DFT results

WRuCu2O6 [P-1] was studied in r2SCAN meta-GGA, where its volume equals 11.4 Å³ per atom.

Experimentally, FeF3 (R-3c) has a volume of 12.98 Å³/atom (diffraction). Within r2SCANh, FeF3 [I-4] is found to have a volume of 16.5 Å³ per atom.

Within r2SCAN meta-GGA, VAlScFeN4 [Pc] is found to have a volume of 11.0 Å³ per atom.

Within r2SCAN+U, ScFeZn2O5 [P6_3/mmc] is found to have a volume of 11.6 Å³ per atom.

Be4CoMn [P6_3mc] was studied in r2SCAN meta-GGA, where its volume equals 8.8 Å³ per atom.

When Ti2LiO4 (Fd-3m) is measured, the volume is 10.55 Å³/atom (diffraction). Ti2LiO4 [Imma] was studied in r2SCAN+U, where its volume equals 10.8 Å³ per atom.

Within r2SCAN+rVV10, GaCuP [F-43m] is found to have a volume of 16.1 Å³ per atom.

ScZn2LiS4 [P-3m1] was studied in r2SCAN+rVV10, where its volume equals 18.7 Å³ per atom.

Within r2SCAN meta-GGA, SrCa2BiN3 [P21/m] is found to have a volume of 21.6 Å³ per atom.

Au7Fe2Nb [P4/mmm] was studied in r2SCAN meta-GGA, where its volume equals 17.4 Å³ per atom.

Within r2SCAN meta-GGA, Sr5P2O2 [P4_2/mbc] is found to have a volume of 24.4 Å³ per atom.

Within r2SCAN+rVV10, Nb4P3N [R3m] is found to have a volume of 14.5 Å³ per atom.

Al3LiSi2N6 [Pmc2_1] was studied in HSE06 hybrid DFT, where its volume equals 9.9 Å³ per atom.

Within r2SCAN+U, CaCu3Al2Os2O12 [Pn-3] (no spin) is found to have a volume of 9.7 Å³ per atom.

Within r2SCANh, In5Cs9Si7O26 [R3] is found to have a volume of 17.5 Å³ per atom.

Within r2SCAN meta-GGA, CaGa5Si3 [Pm] is found to have a volume of 20.1 Å³ per atom.

Within r2SCAN meta-GGA, RhLuO3 perovskite (spin-unpolarized) is found to have a volume of 11.1 Å³ per atom.

Nb2ThCaO8 [C2] was studied in r2SCAN meta-GGA, where its volume equals 13.0 Å³ per atom.

CuNi2PtO5 [Cmmm] was studied in r2SCAN+U, where its volume equals 10.5 Å³ per atom.

Within r2SCAN meta-GGA, CrTaTi [Cmcm] is found to have a volume of 15.8 Å³ per atom.

When Fe3Ge (P63/mmc) is measured, the volume is 12.21 Å³/atom (diffraction). Within r2SCAN meta-GGA, Fe3Ge [I4/mmm] is found to have a volume of 12.2 Å³ per atom.

Experiment gives Ga3Fe (P42/mnm) a volume of 16.12 Å³/atom (diffraction). Within r2SCAN meta-GGA, Ga3Fe [P2/c] is found to have a volume of 16.8 Å³ per atom.

TiIn12Fe7Cu4O33 [P-6] was studied in r2SCAN+U, where its volume equals 12.2 Å³ per atom.

Ti2CuLa4O11 [P4/mmm] was studied in HSE06 hybrid DFT, where its volume equals 14.4 Å³ per atom.